Simulation summary

We ran r2SCAN meta-GGA on MoRu (P-3m1) and found that its energy of formation is 0.20 eV per atom.

When Mg3Zn2CdSe6 (P31m) is calculated with MACE-MPA-0 (machine-learned potential), the energy of formation is -0.97 eV per atom.

We ran DFT (PBE) on rhombohedral CuRh (R3̄m) and found that its energy of formation is 0.07 eV per atom.

In experiments on Fe2Ta (P63/mmc), the formation enthalpy is -57.8 kJ/mol. When cubic Fe₂Ta (Fd3̄m) is calculated with revPBE (remark: doubtful), the energy of formation is -0.20 eV per atom.

When B6AsSb5 (P3m1) is calculated with PET-OMat-S (machine-learned potential), the energy of formation is 0.35 eV per atom.

When rhombohedral SnSiO₄ (R3̄m) is calculated with SevenNet-0 (machine-learned potential), the energy of formation is -2.04 eV per atom.

When monoclinic In₂Sc₃YN₆ (Cm) is calculated with WC (remark: doubtful: it includes the strain energy of another functional's geometry), the energy of formation is -1.51 eV per atom.

We ran DFT (PBE) on rhombohedral ZrSi₆C₄Ge₃ (R3m) and found that its energy of formation is 0.08 eV per atom.

We ran PET-OMat-S (machine-learned potential) on tetragonal PdRuGe (P4/nmm) and found that its energy of formation is -0.13 eV per atom.

When Hf5B4N (R-3m) is calculated with r2SCAN meta-GGA, the energy of formation is -0.83 eV per atom.

When YTaN2F2 (P-4m2) is calculated with SevenNet-0 (machine-learned potential), the energy of formation is -2.19 eV per atom.

Experiment gives FePd3 (Pm-3m) a formation enthalpy of -63.99 kJ/mol (high-temperature direct synthesis calorimetry). We ran DFT (PBEsol) on L12 FePd₃ (remark: doubtful: it includes the strain energy of another functional's geometry) and found that its energy of formation is -0.07 eV per atom.

As measured, PdTe2 (P-3m1) has a formation enthalpy of -75.75 kJ/mol (298.15 K, solution calorimetry). When PdTe2 (P63/mmc) is calculated with rev-vdW-DF2, the energy of formation is -0.16 eV per atom.

When orthorhombic VPbY₃O₈ (Cmcm) is calculated with PBE+U, the energy of formation is -3.22 eV per atom.

We ran WC on trigonal PtVS₂Se₂ (P3̄m1) (remark: doubtful: it includes the strain energy of another functional's geometry) and found that its energy of formation is -0.58 eV per atom.

When trigonal Ti₃LiS₆ (P3̄m1) is calculated with PBE+D3(BJ), the energy of formation is -1.50 eV per atom.

We ran DFT (PBE) on cubic Pb₄SiIBr₃ (P4̄3m) (remark: doubtful: it includes the strain energy of another functional's geometry) and found that its energy of formation is -0.10 eV per atom.

When hexagonal Sc₅Lu₃S (P6̄2m) is calculated with DFT (PBE), the energy of formation is -0.37 eV per atom.

When tetragonal NaGe₅ (P4̄2₁m) is calculated with PBEsol+D3(BJ) (remark: doubtful: it includes the strain energy of another functional's geometry), the energy of formation is -0.02 eV per atom.

When rhombohedral Cu₄AgRh (R3̄m) is calculated with r2SCAN meta-GGA (remark: doubtful: it includes the strain energy of another functional's geometry), the energy of formation is 0.54 eV per atom.

When 211 MAX phase AlZr₂C is calculated with r2SCAN meta-GGA, the energy of formation is -0.78 eV per atom.

We ran DFT (PBE) on Cd2SeTe (R-3m) and found that its energy of formation is -0.36 eV per atom.

When RbK2CrF6 (Fm-3m) is calculated with PBE+U, the energy of formation is -3.06 eV per atom.

When Ge3Si5 (P3m1) is calculated with PET-MAD-S 1.6 (machine-learned potential), the energy of formation is 0.02 eV per atom.

When trigonal CrHf₂N₃ (P3̄m1) is calculated with DFT (PBE), the energy of formation is -1.28 eV per atom.

When Rb2PbCdCl6 (P4/mmm) is calculated with SevenNet-l3i5 (machine-learned potential), the energy of formation is -1.49 eV per atom.

When cubic WSe₃ (Pm3̄m) is calculated with DFT (PBE) (remark: doubtful: it includes the strain energy of another functional's geometry), the energy of formation is 0.22 eV per atom.

When monoclinic Al₃Cu₃AgPt₅ (P2/m) is calculated with RPBE (remark: doubtful: it includes the strain energy of another functional's geometry), the energy of formation is -0.59 eV per atom.

We ran rVV10 on orthorhombic AlGaBN₃ (Amm2) and found that its energy of formation is -0.60 eV per atom.

We ran DFT (PBE) on tetragonal OsCaO₃ (I4/mcm) and found that its energy of formation is -1.69 eV per atom.

We ran DFT (PBE) on tetragonal InCuO₂ (P4mm) and found that its energy of formation is -0.68 eV per atom.

We ran DFT (PBE) on tetragonal Fe₂TmSb₂ (P4/nmm) and found that its energy of formation is -0.17 eV per atom.